Relaxed structures from a DFT study of Nb on As's site in As2Se3 (C2/m)

They can include metastable forms and reference structures, such as a clean host or a free molecule. Learned potentials proposed many of the starting structures, and made any amorphous part.

A periodic cell (As19NbSe30, charge +2), relaxed in HSE06:
50
Lattice="-0.8078 0 9.4708 6.8407 -9.333 0.0162 6.8407 9.333 0.0162" pbc="T T T"
Se 5.083 -1.82 0.229
Se 5.083 1.822 0.225
Se 5.002 -5.639 0.3
Se 5.008 5.638 0.293
Se 11.827 -0.001 0.354
As 9.541 -3.654 1.297
As 9.537 3.654 1.298
As 2.843 -1.968 1.372
As 9.537 0.001 1.359
As 2.842 1.97 1.37
Se 7.172 -7.469 2.727
Se 7.04 -3.758 2.672
Se 7.007 -0.002 2.661
Se 7.033 3.756 2.671
Se 7.169 7.467 2.726
Se 3.431 -3.713 3.224
Se 10.198 -1.864 3.239
Se 10.193 1.864 3.234
Se 3.436 3.707 3.227
Se 3.508 -0.004 3.28
As 7.939 -1.876 4.013
As 7.933 1.873 4.009
As 8.023 -5.599 4.088
As 1.275 -0.002 4.091
As 8.018 5.596 4.084
As 4.831 -5.629 5.428
As 4.752 -1.903 5.362
As 11.667 0.002 5.436
As 4.753 1.899 5.36
As 4.828 5.63 5.422
Se 9.445 0.002 6.334
Se 9.44 -3.733 6.351
Se 2.572 -1.833 6.384
Se 2.572 1.828 6.38
Se 9.442 3.735 6.355
Se 5.786 -3.748 6.705
Se 5.782 3.748 6.703
Se 5.79 -7.483 6.778
Se 5.644 -0.003 6.761
Se 5.789 7.484 6.774
As 3.343 -3.873 8.149
As 3.348 3.871 8.146
As 10.189 -1.802 8.182
Nb 3.329 -0.001 8.172
As 10.189 1.801 8.185
Se 7.931 -5.606 9.242
Se 7.883 -1.864 9.195
Se 1.166 -0.001 9.197
Se 7.882 1.857 9.194
Se 7.929 5.606 9.237

A periodic cell (As19NbSe30, charge +1, net moment 1 μB), relaxed in HSE06:
50
Lattice="-0.8078 0 9.4708 6.8407 -9.333 0.0162 6.8407 9.333 0.0162" pbc="T T T"
Se 5.071 -1.841 0.222
Se 5.052 1.848 0.227
Se 4.989 -5.617 0.313
Se 4.996 5.62 0.31
Se 11.81 0 0.357
As 9.537 -3.689 1.321
As 2.807 -1.887 1.34
As 9.536 0.002 1.338
As 9.529 3.692 1.314
As 2.797 1.894 1.351
Se 7.166 -7.474 2.746
Se 7.046 -3.759 2.687
Se 7.001 0 2.68
Se 7.036 3.757 2.686
Se 7.179 7.469 2.736
Se 3.443 -3.751 3.242
Se 10.201 -1.849 3.217
Se 10.201 1.855 3.207
Se 3.518 0.001 3.253
Se 3.461 3.757 3.262
As 7.95 -1.872 4.02
As 7.95 1.873 4.014
As 8.06 -5.592 4.095
As 1.286 -0.001 4.091
As 8.048 5.589 4.096
As 4.799 -1.937 5.342
As 4.811 -5.632 5.417
As 11.657 0 5.449
As 4.779 1.922 5.364
As 4.803 5.624 5.412
Se 9.432 -3.71 6.342
Se 2.605 -1.832 6.337
Se 9.432 0.003 6.343
Se 2.583 1.83 6.35
Se 9.437 3.713 6.344
Se 5.79 -3.759 6.713
Se 5.674 -0.016 6.732
Se 5.783 3.749 6.716
Se 5.786 -7.484 6.773
Se 5.784 7.482 6.766
Nb 3.364 -0.013 8.084
As 3.354 -3.824 8.195
As 10.169 -1.832 8.173
As 10.166 1.823 8.177
As 3.352 3.821 8.207
Se 7.917 -5.63 9.243
Se 7.883 -1.89 9.189
Se 7.878 1.878 9.185
Se 7.92 5.636 9.23
Se 1.134 0.013 9.269

A periodic cell (As19NbSe30), relaxed in HSE06 with forces of up to 0.17 eV/Å left:
50
Lattice="-0.8078 0 9.4708 6.8407 -9.333 0.0162 6.8407 9.333 0.0162" pbc="T T T"
Se 5.064 -1.811 0.139
Se 5.063 1.803 0.124
Se 4.987 5.571 0.21
Se 5.039 -5.597 0.297
Se 11.835 -0.078 0.319
As 9.515 -3.666 1.182
As 2.807 -1.936 1.214
As 2.823 1.923 1.441
As 9.644 0.104 1.503
As 9.661 3.537 1.477
Se 7.295 -7.474 2.739
Se 7.086 -3.741 2.738
Se 6.967 -0.018 2.717
Se 6.992 3.74 2.696
Se 7.223 7.45 2.79
Se 10.394 1.821 3.056
Se 3.619 -0.006 3.241
Se 3.524 3.736 3.199
Se 3.504 -3.795 3.333
Se 10.254 -1.822 3.25
As 8.147 -5.587 4.133
As 8.008 -1.859 4.058
As 1.41 -0.017 4.116
As 8.079 5.559 4.113
As 7.327 1.879 4.21
As 4.982 1.906 5.142
As 4.71 -1.957 5.307
As 4.742 -5.621 5.415
As 4.817 5.644 5.36
As 11.611 -0.003 5.45
Se 9.43 -3.735 6.227
Se 2.516 -1.858 6.288
Se 9.382 0.022 6.382
Se 9.384 3.679 6.403
Se 2.378 1.737 6.476
Se 5.775 -3.768 6.641
Se 5.797 3.757 6.632
Se 5.774 -7.491 6.742
Se 5.564 0.01 6.691
Se 5.784 7.493 6.715
Nb 3.207 0.079 8.006
As 3.344 3.756 8.138
As 3.318 -3.855 8.213
As 10.101 -1.786 8.161
As 10.172 1.838 8.184
Se 7.845 -1.959 9.106
Se 7.913 5.683 9.186
Se 7.915 -5.638 9.272
Se 1.1 -0.056 9.318
Se 7.918 1.902 9.251

A periodic cell (As19NbSe30, charge -1, net moment 1 μB), relaxed in HSE06:
50
Lattice="-0.8078 0 9.4708 6.8407 -9.333 0.0162 6.8407 9.333 0.0162" pbc="T T T"
Se 5.086 -1.796 0.145
Se 5.032 1.832 0.183
Se 4.996 5.589 0.232
Se 5.026 -5.573 0.306
Se 11.83 -0.063 0.322
As 9.537 -3.69 1.213
As 2.802 -1.895 1.196
As 2.793 1.869 1.424
As 9.635 0.121 1.483
As 9.653 3.553 1.474
Se 6.965 -0.001 2.705
Se 6.978 3.772 2.691
Se 7.262 -7.48 2.823
Se 7.107 -3.75 2.758
Se 7.234 7.462 2.801
Se 10.385 1.844 3.045
Se 3.632 0.013 3.235
Se 3.51 -3.829 3.314
Se 10.251 -1.789 3.26
Se 3.578 3.771 3.26
As 8.006 -1.848 4.059
As 1.425 -0.008 4.139
As 8.095 5.569 4.117
As 8.198 -5.587 4.166
As 7.306 1.902 4.2
As 4.936 1.919 5.097
As 4.806 -1.965 5.254
As 4.785 5.622 5.347
As 4.75 -5.635 5.407
As 11.605 0 5.46
Se 9.417 -3.708 6.244
Se 2.605 -1.851 6.248
Se 9.381 0.032 6.393
Se 9.395 3.696 6.41
Se 2.361 1.766 6.48
Se 5.806 -3.79 6.626
Se 5.601 -0.009 6.64
Se 5.782 3.743 6.62
Se 5.775 7.498 6.711
Se 5.758 -7.491 6.765
Nb 3.27 0.05 7.952
As 3.34 -3.833 8.205
As 10.12 -1.837 8.172
As 10.159 1.824 8.183
As 3.341 3.695 8.165
Se 7.861 -1.984 9.131
Se 7.924 5.731 9.146
Se 7.903 1.886 9.228
Se 7.909 -5.643 9.284
Se 1.093 0.001 9.368

A periodic cell (As19NbSe30, charge -2), relaxed in HSE06:
50
Lattice="-0.8078 0 9.4708 6.8407 -9.333 0.0162 6.8407 9.333 0.0162" pbc="T T T"
Se 4.973 1.778 0.118
Se 5.034 -1.803 0.167
Se 4.954 5.564 0.288
Se 5.008 -5.544 0.382
Se 11.808 -0.042 0.387
As 2.726 -1.829 1.094
As 2.699 1.842 1.056
As 9.51 -3.931 1.247
As 9.531 -0.07 1.382
As 9.586 3.841 1.46
Se 7.029 7.446 2.643
Se 6.98 -7.426 2.674
Se 7.048 -0.015 2.745
Se 7.05 3.738 2.68
Se 6.999 -3.757 2.765
Se 3.328 0 3.029
Se 3.401 3.715 3.038
Se 3.417 -3.685 3.203
Se 10.228 -1.888 3.241
Se 10.233 1.888 3.284
As 1.156 0.005 3.916
As 8.023 -5.644 3.984
As 8.006 5.643 3.997
As 8.021 -1.899 4.091
As 7.996 1.88 4.056
As 4.76 0.941 5.348
As 11.667 0.049 5.448
As 4.863 -5.602 5.513
As 4.911 5.74 5.456
As 4.784 -1.623 5.906
Se 2.454 -1.929 6.231
Se 2.679 1.803 6.236
Se 9.471 -3.684 6.279
Se 9.427 0.052 6.366
Se 9.447 3.705 6.383
Se 5.811 -7.496 6.771
Se 5.765 3.976 6.796
Se 5.783 7.607 6.788
Se 5.777 -3.957 6.989
Se 6.124 0.762 7.268
Nb 3.663 -0.111 7.655
As 3.586 3.803 8.036
As 3.383 -3.884 8.176
As 10.066 -1.828 8.153
As 10.155 1.831 8.321
Se 1.25 -0.05 8.924
Se 7.818 -5.608 9.115
Se 7.827 -1.784 9.143
Se 7.84 5.552 9.201
Se 7.945 1.914 9.346

A periodic cell (As19NbSe30, charge -3, net moment 1 μB), relaxed in HSE06:
50
Lattice="-0.8078 0 9.4708 6.8407 -9.333 0.0162 6.8407 9.333 0.0162" pbc="T T T"
Se 4.966 1.796 0.128
Se 5.024 -1.841 0.182
Se 4.936 5.568 0.284
Se 4.99 -5.548 0.37
Se 11.8 -0.045 0.395
As 2.713 -1.843 1.085
As 2.694 1.825 1.06
As 9.504 -3.946 1.234
As 9.526 -0.063 1.391
As 9.57 3.858 1.443
Se 7.007 -7.426 2.721
Se 7.06 3.743 2.714
Se 7.051 7.433 2.705
Se 7.003 -3.774 2.792
Se 7.059 -0.014 2.755
Se 3.36 -0.008 2.977
Se 3.411 3.708 3.036
Se 3.434 -3.692 3.196
Se 10.223 -1.899 3.236
Se 10.233 1.88 3.268
As 8.046 -5.651 4.012
As 1.214 -0.009 3.954
As 8.04 5.65 4.044
As 8.021 -1.905 4.095
As 8.003 1.881 4.062
As 4.782 0.975 5.315
As 11.65 0.038 5.448
As 4.877 -5.617 5.523
As 4.896 5.75 5.452
As 4.778 -1.509 5.884
Se 2.453 -1.927 6.185
Se 2.683 1.817 6.208
Se 9.458 -3.679 6.271
Se 9.413 0.043 6.354
Se 9.453 3.686 6.364
Se 5.797 -7.527 6.784
Se 5.749 3.973 6.773
Se 5.774 7.603 6.791
Se 5.786 -3.989 6.986
Se 6.12 0.81 7.241
Nb 3.651 -0.087 7.696
As 3.554 3.776 8.003
As 3.411 -3.84 8.152
As 10.058 -1.835 8.176
As 10.138 1.857 8.319
Se 1.229 -0.058 8.935
Se 7.81 -5.612 9.102
Se 7.822 -1.79 9.148
Se 7.838 5.547 9.175
Se 7.934 1.903 9.356

A periodic cell (As19NbSe30, charge -4), relaxed in HSE06:
50
Lattice="-0.8078 0 9.4708 6.8407 -9.333 0.0162 6.8407 9.333 0.0162" pbc="T T T"
Se 4.925 -5.652 0.332
Se 11.752 -0.001 0.311
Se 4.935 5.659 0.328
As 2.823 -1.801 1.05
As 2.825 1.809 1.05
As 9.56 -3.902 1.358
As 9.409 0 1.395
As 9.553 3.902 1.366
Se 7.088 -0.002 2.734
Se 7.189 -7.532 2.766
Se 7.049 -3.823 2.808
Se 7.035 3.821 2.809
Se 7.186 7.533 2.772
Se 3.655 -0.002 3.005
Se 3.507 -3.713 3.153
Se 10.223 -1.867 3.214
Se 10.225 1.865 3.216
Se 3.507 3.717 3.154
As 1.492 0.003 3.966
As 8.147 -5.661 4.093
As 8.034 -1.903 4.109
As 8.034 1.904 4.103
As 8.145 5.659 4.091
As 4.713 -5.671 5.43
As 11.535 0.001 5.403
As 4.714 5.672 5.425
As 5.153 -1.228 5.739
As 5.154 1.213 5.732
Se 9.325 0.003 6.211
Se 9.274 -3.73 6.267
Se 9.27 3.73 6.272
Se 2.256 -1.867 6.382
Se 2.262 1.865 6.387
Se 5.604 -7.525 6.78
Se 5.635 -3.997 6.826
Se 5.636 3.99 6.816
Se 5.6 7.525 6.782
Se 6.437 -0.004 7.325
Nb 3.767 -0.003 7.556
As 3.274 -3.622 7.802
As 3.282 3.623 7.803
As 10.07 -1.893 8.324
As 10.068 1.891 8.33
Se 1.337 0.003 8.929
Se 7.81 -5.634 9.217
Se 7.811 5.632 9.216
Se 7.782 -1.919 9.331
Se 7.781 1.916 9.328
Se 4.27 -1.833 9.463
Se 4.273 1.834 9.457

A periodic cell (As19NbSe30, net moment 2 μB), relaxed in HSE06:
50
Lattice="-0.8078 0 9.4708 6.8407 -9.333 0.0162 6.8407 9.333 0.0162" pbc="T T T"
Se 4.994 -5.606 0.323
Se 5.039 -1.842 0.27
Se 5.04 1.843 0.267
Se 4.996 5.606 0.321
Se 11.807 0 0.368
As 9.544 -3.713 1.329
As 2.762 -1.842 1.332
As 9.543 0.002 1.326
As 2.764 1.846 1.33
As 9.542 3.715 1.33
Se 7.042 -3.773 2.693
Se 6.985 -0.001 2.68
Se 7.04 3.772 2.693
Se 7.134 -7.473 2.79
Se 7.133 7.472 2.791
Se 10.189 -1.848 3.22
Se 10.189 1.844 3.217
Se 3.462 -3.79 3.286
Se 3.498 -0.002 3.256
Se 3.463 3.784 3.283
As 7.935 -1.875 4.012
As 7.934 1.872 4.011
As 8.066 -5.593 4.12
As 1.265 -0.001 4.109
As 8.064 5.589 4.121
As 4.833 -1.947 5.276
As 4.835 1.944 5.276
As 4.79 -5.623 5.402
As 4.792 5.622 5.401
As 11.659 0 5.462
Se 2.642 -1.842 6.302
Se 2.643 1.842 6.301
Se 9.434 -3.705 6.356
Se 9.432 0 6.356
Se 9.432 3.703 6.359
Se 5.802 -3.756 6.681
Se 5.673 -0.002 6.654
Se 5.803 3.754 6.681
Se 5.783 -7.485 6.773
Se 5.784 7.484 6.771
Nb 3.398 -0.001 8.018
As 3.379 -3.773 8.228
As 10.161 -1.85 8.175
As 10.161 1.848 8.173
As 3.381 3.772 8.224
Se 7.928 -5.646 9.222
Se 7.881 -1.896 9.188
Se 7.88 1.89 9.189
Se 7.926 5.643 9.222
Se 1.099 -0.003 9.312

A periodic cell (As19NbSe30, charge +2), relaxed in DD-RSH-CAM:
50
Lattice="-0.8078 0 9.4708 6.8407 -9.333 0.0162 6.8407 9.333 0.0162" pbc="T T T"
Se 5.089 -1.822 0.224
Se 5.089 1.825 0.22
Se 5.008 -5.638 0.297
Se 11.834 -0.001 0.35
Se 5.015 5.637 0.29
As 9.537 -3.66 1.299
As 9.533 3.66 1.299
As 2.834 -1.96 1.372
As 9.536 0.001 1.357
As 2.833 1.961 1.371
Se 7.183 -7.469 2.73
Se 7.042 -3.762 2.671
Se 7.008 -0.003 2.66
Se 7.034 3.76 2.669
Se 7.179 7.467 2.729
Se 3.438 -3.719 3.232
Se 10.202 -1.866 3.246
Se 10.196 1.866 3.241
Se 3.444 3.713 3.235
Se 3.514 -0.004 3.287
As 7.936 -1.878 4.022
As 7.93 1.875 4.018
As 8.027 -5.598 4.105
As 1.276 -0.002 4.107
As 8.02 5.595 4.101
As 4.748 -1.908 5.348
As 4.748 1.904 5.347
As 4.829 -5.63 5.418
As 11.664 0.002 5.425
As 4.826 5.632 5.412
Se 9.433 -3.728 6.344
Se 9.44 0.002 6.324
Se 9.434 3.73 6.347
Se 2.564 -1.834 6.381
Se 2.564 1.83 6.377
Se 5.78 -3.747 6.709
Se 5.647 -0.003 6.746
Se 5.777 3.747 6.706
Se 5.789 -7.484 6.779
Se 5.788 7.485 6.774
As 3.347 -3.864 8.149
As 3.353 3.863 8.145
As 10.193 -1.806 8.178
Nb 3.347 -0.001 8.164
As 10.193 1.805 8.181
Se 7.921 -5.61 9.246
Se 7.877 -1.865 9.196
Se 1.171 -0.001 9.214
Se 7.876 1.857 9.195
Se 7.919 5.61 9.241

A periodic cell (As19NbSe30, charge +1, net moment 1 μB), relaxed in DD-RSH-CAM with forces of up to 0.10 eV/Å left:
50
Lattice="-0.8078 0 9.4708 6.8407 -9.333 0.0162 6.8407 9.333 0.0162" pbc="T T T"
Se 5.071 -1.84 0.219
Se 5.063 1.846 0.221
Se 4.996 -5.618 0.309
Se 5.003 5.62 0.305
Se 11.816 0 0.352
As 9.533 -3.692 1.321
As 2.799 -1.888 1.347
As 9.532 0.002 1.338
As 9.526 3.695 1.315
As 2.796 1.892 1.352
Se 7.048 -3.761 2.684
Se 7.005 0 2.678
Se 7.039 3.759 2.683
Se 7.186 7.47 2.743
Se 7.18 -7.473 2.75
Se 10.206 -1.852 3.224
Se 10.205 1.857 3.215
Se 3.455 -3.756 3.251
Se 3.529 0 3.26
Se 3.468 3.756 3.264
As 7.949 -1.874 4.028
As 7.948 1.874 4.023
As 8.062 -5.589 4.111
As 1.292 -0.001 4.109
As 8.053 5.587 4.11
As 4.793 -1.935 5.333
As 4.778 1.924 5.347
As 4.806 -5.63 5.406
As 11.652 0 5.438
As 4.799 5.624 5.401
Se 9.423 -3.709 6.336
Se 2.594 -1.833 6.336
Se 9.425 0.003 6.335
Se 2.58 1.831 6.345
Se 9.427 3.712 6.338
Se 5.783 -3.756 6.715
Se 5.675 -0.01 6.723
Se 5.776 3.749 6.717
Se 5.781 -7.483 6.772
Se 5.779 7.482 6.766
Nb 3.367 -0.008 8.084
As 3.357 -3.819 8.193
As 10.173 -1.832 8.171
As 10.171 1.826 8.174
As 3.357 3.815 8.2
Se 7.911 -5.635 9.246
Se 7.876 -1.888 9.192
Se 7.872 1.878 9.188
Se 7.912 5.639 9.235
Se 1.137 0.006 9.274

A periodic cell (As19NbSe30), relaxed in DD-RSH-CAM:
50
Lattice="-0.8078 0 9.4708 6.8407 -9.333 0.0162 6.8407 9.333 0.0162" pbc="T T T"
Se 5.071 -1.811 0.138
Se 5.067 1.812 0.134
Se 4.988 5.57 0.208
Se 5.044 -5.605 0.295
Se 11.84 -0.062 0.315
As 9.515 -3.67 1.199
As 2.808 -1.935 1.241
As 2.815 1.92 1.428
As 9.634 0.114 1.499
As 9.653 3.537 1.478
Se 7.091 -3.745 2.738
Se 6.97 -0.019 2.705
Se 6.989 3.747 2.674
Se 7.301 -7.474 2.758
Se 7.223 7.452 2.786
Se 10.375 1.823 3.086
Se 10.259 -1.819 3.249
Se 3.613 -0.004 3.242
Se 3.525 3.727 3.202
Se 3.508 -3.8 3.316
As 8.012 -1.867 4.067
As 1.406 -0.018 4.141
As 8.079 5.562 4.115
As 8.15 -5.586 4.154
As 7.346 1.884 4.198
As 4.958 1.901 5.12
As 4.707 -1.951 5.302
As 4.808 5.647 5.34
As 4.75 -5.617 5.401
As 11.616 -0.001 5.431
Se 9.422 -3.741 6.236
Se 2.511 -1.856 6.301
Se 9.385 0.017 6.371
Se 9.384 3.686 6.395
Se 2.39 1.737 6.467
Se 5.779 3.749 6.621
Se 5.77 -7.486 6.743
Se 5.767 -3.757 6.658
Se 5.567 0.01 6.683
Se 5.77 7.487 6.724
Nb 3.232 0.077 8.008
As 3.346 3.747 8.126
As 3.322 -3.859 8.211
As 10.11 -1.792 8.162
As 10.186 1.839 8.178
Se 7.843 -1.951 9.121
Se 7.923 1.895 9.243
Se 7.909 5.67 9.206
Se 7.91 -5.635 9.268
Se 1.094 -0.049 9.322

A periodic cell (As19NbSe30, charge -1, net moment 1 μB), relaxed in DD-RSH-CAM:
50
Lattice="-0.8078 0 9.4708 6.8407 -9.333 0.0162 6.8407 9.333 0.0162" pbc="T T T"
Se 5.091 -1.802 0.144
Se 5.041 1.846 0.192
Se 4.997 5.589 0.231
Se 5.036 -5.586 0.302
Se 11.834 -0.054 0.317
As 9.534 -3.687 1.226
As 2.801 -1.891 1.214
As 2.788 1.871 1.415
As 9.625 0.123 1.479
As 9.648 3.557 1.473
Se 6.975 -0.007 2.694
Se 6.991 3.778 2.677
Se 7.266 -7.481 2.824
Se 7.11 -3.753 2.754
Se 7.247 7.464 2.802
Se 10.372 1.844 3.061
Se 3.641 0.018 3.241
Se 3.514 -3.825 3.304
Se 10.255 -1.793 3.262
Se 3.583 3.76 3.256
As 8.005 -1.853 4.068
As 8.097 5.572 4.129
As 8.201 -5.59 4.178
As 1.433 0 4.162
As 7.311 1.903 4.189
As 4.934 1.91 5.085
As 4.8 -1.964 5.247
As 4.776 5.624 5.333
As 4.746 -5.63 5.395
As 11.601 -0.007 5.446
Se 9.403 -3.711 6.246
Se 2.6 -1.851 6.252
Se 9.375 0.029 6.387
Se 9.386 3.697 6.401
Se 2.38 1.758 6.47
Se 5.801 -3.781 6.639
Se 5.583 -0.01 6.637
Se 5.763 3.743 6.619
Se 5.767 7.487 6.72
Se 5.756 -7.49 6.756
Nb 3.277 0.048 7.973
As 3.348 -3.836 8.202
As 10.127 -1.833 8.169
As 10.174 1.829 8.177
As 3.343 3.697 8.156
Se 7.857 -1.972 9.14
Se 7.908 1.887 9.234
Se 7.924 5.722 9.159
Se 7.906 -5.638 9.286
Se 1.074 -0.006 9.364

A periodic cell (As19NbSe30, charge -2), relaxed in DD-RSH-CAM:
50
Lattice="-0.8078 0 9.4708 6.8407 -9.333 0.0162 6.8407 9.333 0.0162" pbc="T T T"
Se 4.99 1.775 0.126
Se 5.037 -1.81 0.162
Se 4.959 5.579 0.284
Se 5.008 -5.555 0.368
Se 11.81 -0.035 0.376
As 2.714 -1.834 1.106
As 2.706 1.85 1.069
As 9.503 -3.895 1.253
As 9.525 -0.06 1.385
As 9.576 3.822 1.462
Se 7.03 7.445 2.638
Se 6.985 -7.427 2.66
Se 7.06 3.738 2.684
Se 7.001 -3.754 2.752
Se 7.056 -0.01 2.758
Se 3.323 0.01 3.035
Se 3.412 3.713 3.043
Se 3.43 -3.688 3.204
Se 10.236 -1.893 3.237
Se 10.244 1.886 3.28
As 1.142 0.007 3.928
As 8.027 -5.643 3.982
As 8.015 5.648 4.008
As 8.023 -1.902 4.098
As 8.002 1.886 4.078
As 11.66 0.044 5.444
As 4.752 0.95 5.356
As 4.924 5.716 5.447
As 4.853 -5.592 5.5
As 4.785 -1.616 5.917
Se 2.448 -1.919 6.234
Se 9.473 -3.699 6.274
Se 9.409 0.042 6.347
Se 2.665 1.805 6.254
Se 9.431 3.714 6.367
Se 5.795 -7.492 6.777
Se 5.778 3.958 6.791
Se 5.776 7.599 6.797
Se 5.78 -3.95 6.986
Se 6.128 0.737 7.279
Nb 3.658 -0.107 7.666
As 3.563 3.797 8.033
As 3.375 -3.872 8.172
As 10.084 -1.831 8.151
As 10.156 1.836 8.297
Se 1.251 -0.051 8.925
Se 7.844 -5.597 9.091
Se 7.826 -1.798 9.153
Se 7.841 5.549 9.196
Se 7.931 1.912 9.348

A periodic cell (As19NbSe30, charge -3, net moment 1 μB), relaxed in DD-RSH-CAM:
50
Lattice="-0.8078 0 9.4708 6.8407 -9.333 0.0162 6.8407 9.333 0.0162" pbc="T T T"
Se 4.981 1.795 0.142
Se 5.032 -1.842 0.191
Se 4.946 5.58 0.279
Se 4.994 -5.56 0.36
Se 11.806 -0.035 0.388
As 2.711 -1.845 1.094
As 2.7 1.831 1.069
As 9.5 -3.91 1.241
As 9.519 -0.056 1.396
As 9.566 3.835 1.455
Se 7 -7.424 2.702
Se 7.065 3.744 2.704
Se 7.041 7.432 2.682
Se 7.008 -3.774 2.771
Se 7.068 -0.009 2.765
Se 3.344 0 2.987
Se 3.42 3.708 3.037
Se 3.445 -3.691 3.199
Se 10.232 -1.902 3.235
Se 10.242 1.879 3.273
As 8.051 -5.657 4.011
As 1.188 -0.011 3.958
As 8.042 5.66 4.044
As 8.021 -1.916 4.103
As 8.002 1.891 4.086
As 4.773 0.979 5.326
As 11.64 0.039 5.447
As 4.907 5.728 5.444
As 4.864 -5.6 5.512
As 4.779 -1.53 5.894
Se 2.448 -1.928 6.186
Se 2.671 1.816 6.215
Se 9.46 -3.695 6.274
Se 9.389 0.037 6.342
Se 9.437 3.704 6.359
Se 5.786 -7.515 6.784
Se 5.77 3.964 6.769
Se 5.768 7.598 6.793
Se 5.794 -3.976 6.981
Se 6.128 0.792 7.254
Nb 3.653 -0.089 7.704
As 3.54 3.772 8.003
As 3.398 -3.832 8.156
As 10.074 -1.83 8.171
As 10.143 1.851 8.299
Se 1.232 -0.061 8.93
Se 7.841 -5.598 9.072
Se 7.816 -1.799 9.157
Se 7.844 5.54 9.171
Se 7.921 1.901 9.36

A periodic cell (As19NbSe30, charge -4), relaxed in DD-RSH-CAM:
50
Lattice="-0.8078 0 9.4708 6.8407 -9.333 0.0162 6.8407 9.333 0.0162" pbc="T T T"
Se 4.922 -5.624 0.298
Se 11.777 0.001 0.292
Se 4.934 5.634 0.295
As 2.811 -1.79 1.078
As 2.816 1.796 1.081
As 9.544 -3.866 1.349
As 9.442 -0.002 1.371
As 9.536 3.869 1.355
Se 7.095 -0.002 2.718
Se 7.183 -7.515 2.771
Se 7.052 -3.81 2.806
Se 7.042 3.81 2.808
Se 7.176 7.518 2.778
Se 3.645 0 3.017
Se 3.504 -3.722 3.169
Se 10.24 -1.871 3.201
Se 10.238 1.875 3.2
Se 3.512 3.723 3.171
As 1.471 0.002 3.988
As 8.161 -5.666 4.118
As 8.03 -1.901 4.093
As 8.027 1.901 4.09
As 8.155 5.668 4.12
As 4.696 -5.624 5.408
As 11.586 0.001 5.411
As 4.7 5.624 5.405
As 5.128 -1.252 5.762
As 5.131 1.234 5.756
Se 9.359 0.004 6.218
Se 9.266 -3.729 6.274
Se 9.26 3.73 6.277
Se 2.228 -1.842 6.388
Se 2.234 1.842 6.391
Se 5.61 -7.488 6.775
Se 5.645 -3.99 6.836
Se 5.648 3.981 6.825
Se 5.607 7.49 6.78
Se 6.434 -0.007 7.333
Nb 3.761 -0.003 7.559
As 3.252 -3.641 7.866
As 3.261 3.636 7.862
As 10.095 -1.891 8.266
As 10.09 1.889 8.27
Se 1.34 0.003 8.94
Se 7.813 -5.635 9.196
Se 7.807 5.637 9.194
Se 7.794 -1.918 9.305
Se 7.794 1.912 9.301
Se 4.264 -1.833 9.479
Se 4.269 1.832 9.475

A periodic cell (As19NbSe30, net moment 2 μB), relaxed in DD-RSH-CAM with forces of up to 0.21 eV/Å left:
50
Lattice="-0.8078 0 9.4708 6.8407 -9.333 0.0162 6.8407 9.333 0.0162" pbc="T T T"
Se 5.006 -5.612 0.32
Se 5.05 -1.839 0.262
Se 5.052 1.84 0.259
Se 5.008 5.612 0.317
Se 11.813 0 0.36
As 9.54 -3.713 1.327
As 2.764 -1.847 1.339
As 9.537 0.002 1.326
As 2.766 1.85 1.337
As 9.538 3.714 1.327
Se 7.044 -3.778 2.689
Se 6.992 -0.001 2.671
Se 7.042 3.776 2.689
Se 7.141 -7.471 2.793
Se 7.14 7.47 2.795
Se 10.191 -1.849 3.228
Se 10.19 1.846 3.225
Se 3.475 -3.789 3.285
Se 3.522 -0.001 3.263
Se 3.476 3.784 3.282
As 7.929 -1.878 4.019
As 7.928 1.875 4.019
As 8.074 -5.594 4.133
As 1.282 0 4.114
As 8.072 5.59 4.134
As 4.835 -1.945 5.26
As 4.837 1.943 5.259
As 4.78 -5.618 5.392
As 11.648 0 5.449
As 4.782 5.617 5.391
Se 9.418 -3.704 6.348
Se 2.643 -1.834 6.307
Se 9.417 0 6.349
Se 2.646 1.834 6.307
Se 9.417 3.703 6.351
Se 5.795 -3.752 6.686
Se 5.657 -0.001 6.664
Se 5.796 3.749 6.687
Se 5.775 -7.483 6.769
Se 5.775 7.484 6.767
Nb 3.389 -0.001 8.04
As 3.385 -3.776 8.224
As 10.166 -1.851 8.173
As 10.165 1.849 8.171
As 3.387 3.776 8.219
Se 7.92 -5.648 9.226
Se 7.869 -1.893 9.189
Se 7.868 1.887 9.19
Se 7.919 5.645 9.225
Se 1.102 -0.003 9.32

A periodic cell (As19NbSe30, charge -3, atomic moments summing to 0.7 μB), relaxed in r2SCAN+rVV10 with forces of up to 0.14 eV/Å left:
50
Lattice="-0.8078 0 9.4708 6.8407 -9.333 0.0162 6.8407 9.333 0.0162" pbc="T T T"
Se 5.048 -1.8 0.185
Se 4.995 1.78 0.159
Se 4.949 5.571 0.307
Se 5.004 -5.551 0.396
Se 11.832 -0.048 0.417
As 2.693 -1.852 1.091
As 2.681 1.833 1.075
As 9.478 -3.928 1.25
As 9.517 -0.064 1.391
As 9.549 3.854 1.453
Se 6.976 -7.438 2.704
Se 7.046 -0.012 2.737
Se 7.023 3.751 2.696
Se 7.019 7.432 2.684
Se 6.967 -3.769 2.783
Se 3.354 -0.011 2.984
Se 3.421 3.699 3.063
Se 3.443 -3.68 3.212
Se 10.222 -1.893 3.252
Se 10.231 1.877 3.28
As 8.02 -5.666 4.01
As 1.197 -0.018 3.968
As 8.022 5.664 4.042
As 7.997 -1.911 4.105
As 7.977 1.889 4.064
As 4.786 0.975 5.288
As 11.671 0.04 5.448
As 4.91 5.727 5.436
As 4.896 -5.604 5.514
As 4.803 -1.515 5.876
Se 2.46 -1.922 6.203
Se 2.664 1.815 6.214
Se 9.45 -3.694 6.267
Se 9.41 0.041 6.337
Se 9.455 3.699 6.365
Se 5.838 -7.517 6.784
Se 5.782 3.94 6.755
Se 5.793 7.588 6.792
Se 5.825 -3.959 6.972
Se 6.155 0.788 7.213
Nb 3.656 -0.071 7.69
As 3.574 3.78 8.017
As 3.44 -3.844 8.165
As 10.067 -1.826 8.175
As 10.16 1.843 8.312
Se 1.203 -0.057 8.923
Se 7.799 -5.606 9.088
Se 7.796 -1.808 9.133
Se 7.818 5.545 9.154
Se 7.926 1.918 9.348
